AM05+U predicts that cubic SrTiO3 has a mean atomic volume of 12.1 Å3/atom. In the lab, SrTiO3 (Pm-3m) shows a volume of 11.91 Å³/atom (diffraction).

PET-MAD-S 1.6 (machine-learned potential) predicts that Zr4Al2SbP (Pm, No. 6) has a mean atomic volume of 19.6 Å3/atom.

r²SCAN+D3(BJ) predicts that ZrTe5 (Cmcm) has a mean atomic volume of 33.8 Å3/atom.

rev-vdW-DF2 gives the zirconium tin sulfide ZrSn2S6 (C2/m, No. 12) a mean atomic volume of 23.1 Å3/atom.

SevenNet-0 (machine-learned potential) predicts that Co3ZnF8 (P2/m) has a mean atomic volume of 12.2 Å3/atom.

revTPSS predicts that cubic AlN (F-43m, No. 216) has a mean atomic volume of 10.5 Å3/atom. Experimentally, AlN (P63mc) has a volume of 10.43 Å³/atom (diffraction).

DFT-PBE predicts that TiGe2O6 (C2, No. 5) has a mean atomic volume of 16.1 Å3/atom.

PET-OMat-S (machine-learned potential) gives the strontium chromium nitride Sr3CrN3 (P63/m, No. 176) a mean atomic volume of 20.3 Å3/atom.

DFT-PBEsol gives CaCd2C3N6 (C2/m, No. 12) a mean atomic volume of 13.5 Å3/atom.

PBEsol+D3 predicts that Li4NF (I41/a, No. 88) has a mean atomic volume of 9.5 Å3/atom.

DFT-PBEsol predicts that SbGa2AlP4 (C2, No. 5) has a mean atomic volume of 21.0 Å3/atom.

DFT-PBE gives the cesium zinc bromide CsZnBr3 (P63/mmc, No. 194) a mean atomic volume of 34.0 Å3/atom.

r²SCAN+D3(BJ) predicts that CdI2-type HfS2 has a mean atomic volume of 22.2 Å3/atom.

DFT-PBEsol predicts that the gallium lanthanum yttrium oxide Ga2LaYO6 (R32, No. 155) has a mean atomic volume of 11.3 Å3/atom.

r²SCAN+D3(BJ) predicts that BiSbS3 (Cm, No. 8) has a mean atomic volume of 25.6 Å3/atom.

PET-OMat-S (machine-learned potential) gives the cesium gold sulfide CsAu3S2 (P-3m1, No. 164) a mean atomic volume of 33.1 Å3/atom. Experimentally, it has a volume of 28.11 Å³/atom (diffraction).